compound	symmetry	system	method	remark	result	measured
IrCoNiSi6	Imm2	neutral Co-on-Ir antisite, 36-atom cell, from the pure elements	PET-OMat-S (machine-learned potential)	-	ΔE_f 0.21 eV	-
ordered Mg0.5Cd0.5Se(11-20) surface	No. 160	8.5 Å thick film	r²SCAN	doubtful: it includes the strain energy of another functional's geometry	surface energy γ 0.44 J m⁻²	-
Mo3TiN4	No. 187	-	RPBE	-	density of states within about 0.4 eV of the Fermi energy 0.442 states/eV per atom	-
ordered MgS0.5Se0.5(11-20) surface	No. 156	10.3 Å thick film	GGA-PBE	-	electron affinity χ 3.29 eV	-
PbSiC2	R3m	In substituting for Pb, under -1% of biaxial strain in the (0001) plane (on the ordered crystal's own axes), 1 in 7	r²SCAN	doubtful: it includes the strain energy of another functional's geometry	ΔE_sub -0.87 eV	-
Cd6Se3TeS2	Cm	-	GGA-PBEsol	-	heat of formation -0.54 eV/atom	-
Fe	Fm-3m	(111) surface, 11.8 Å film	GGA-PBEsol	doubtful	mean nearest-neighbor separation 2.362 Å; separation of the film's two opposite outermost atomic planes 9.703 Å; shortest interatomic distance 2.340 Å	-
CoScSi(010) surface	No. 62	5.9 Å thick film	LDA	-	density of states within about 0.2 eV of the Fermi energy 0.921 states/eV per atom	-
InYN2(110) surface	No. 123	9.6 Å thick film	GGA-PBE	-	surface energy γ 0.78 J m⁻²	-
ordered Cd0.5Zn0.5S	No. 115	neutral Cd on the S site (CdS), 32-atom simulation cell	r²SCAN	-	mean radial shift ⟨Δr⟩ of the defect's first neighbours (negative if inward) 0.125 Å; greatest distance moved by any host atom 0.656 Å	-
CsRbCu2O4	Amm2	-	SevenNet-0 (machine-learned potential)	-	bulk modulus K 29 GPa	-
germanium nitride	No. 220	C substitutional on N (CN), 3.12% C doping	GGA-PBEsol	-	total spin magnetic moment of the cell 1 μ_B; largest on-site spin moment 0.394 μ_B	-
1T-PtSe2	P-3m1	sheet, 1 layer	GGA-PBE	-	theoretical minimum direct band gap 1.636 eV	-
TiSi2	-	(001) film, about 8 Å thick, with Ta for the outermost Ti	GGA-PBE	-	density of states within about 0.2 eV of the Fermi energy 0.706 states/eV per atom	-
In2AlP3	Cc	(010) surface, 7.0 Å film	GGA-PBEsol	-	electron affinity χ 3.89 eV	-
WSTe	No. 156	neutral Te self-interstitial (Te_i), 36-atom simulation cell	PBE+D3(BJ)	-	density of states within about 0.4 eV of the Fermi energy 0.086 states/eV per atom	-
6R-calcium disilicide	No. 166	Sn substitutional on Si (SnSi) (site 1 of 2), 1 out of 16	GGA-PBEsol	-	ΔE_sub 0.54 eV	-
ordered PdSi0.25Ge0.75	No. 11	-	GGA-PBEsol	doubtful: the k-mesh, or the interpolation on it, may be too coarse	unit-cell edge length a 5.719 Å; unit-cell parameter b 3.497 Å	-
MgTa2O6	P42/mnm	(001) surface, 18.4 Å film	GGA-PBEsol	-	E_vac − E_VBM 7.45 eV	-
CdMg2C3N6	No. 12	-	r²SCAN	-	harmonic mean of the directional hole effective masses 1.033 m0	-
magnesium oxide	-	-	rev-vdW-DF2	-	volume 9.7 Å3/atom	volume = 9.35 Å³/atom (300 K, diffraction)
orthorhombic CaCl2	Pnnm	Br substituting for Cl, 1 in 16	r²SCAN	-	unit-cell edge length a 6.262 Å; unit-cell parameter b 6.520 Å; lattice constant c 4.169 Å; ⟨d_NN⟩ (dopant site, 3-fold coordination) 2.870 Å; relative change in mean atomic volume 0.675 %	-
Heusler LiPd2Ge	Fm-3m	-	GGA-PBEsol	-	density of states within about 0.2 eV of the Fermi energy 0.447 states/eV per atom; average band velocity magnitude at E_F 7.151 10⁵ m/s	-
W3NbS4Se4	No. 8	nanosheet, number of layers: 2	r2SCAN+D3(BJ)	-	theoretical band gap E_g 0.00 eV	-
LaIrSi-type PtBaAs	-	-	GGA-PBEsol	-	density of states within about 0.4 eV of the Fermi energy 0.424 states/eV per atom	-
C15 CaAl2	Fd-3m	neutral Al vacancy, 24-atom cell	r²SCAN	-	mean radial shift ⟨Δr⟩ of the defect's first neighbours (negative if inward) 0.042 Å; greatest distance moved by any host atom 0.068 Å	-
GaTeCl	-	Si substituting for Ga in a sheet, 1 in 12	LDA	-	total spin magnetic moment of the cell 1 μ_B; largest on-site spin moment 0.125 μ_B	-
Ga4TeSe3	Cm	sheet, 1 layer	PBE0@PBE	-	theoretical band gap E_g 3.13 eV	-
ordered Zr0.5Ti0.5Si2(001) surface	No. 13	4.3 Å thick film	r²SCAN	-	mean nearest-neighbor separation 2.460 Å; separation of the film's two opposite outermost atomic planes 3.010 Å; shortest interatomic distance 2.387 Å	-
NbTi2CN2(001) surface	No. 71	13.7 Å thick film	SevenNet-0 (machine-learned potential)	-	surface energy γ 2.40 J m⁻²	-
Nb2Ba4O9	No. 176	Pb substitutional on Ba (PbBa) (site 3 of 3), 1 out of 8	LDA	doubtful: it includes the strain energy of another functional's geometry	ΔE_sub 3.88 eV	-
α-bismuth oxide(100) surface	No. 14	10.8 Å thick film	PBE+D3	doubtful: it includes the strain energy of another functional's geometry	surface energy γ 0.70 J m⁻²	-